tetragonal LaVO4 (I41/amd)
functional: r²SCAN
average volume per atom: 15.2 Å^3/atom
measured: LaVO4 (P21/c): volume = 13.90 Å³/atom (293 K, diffraction)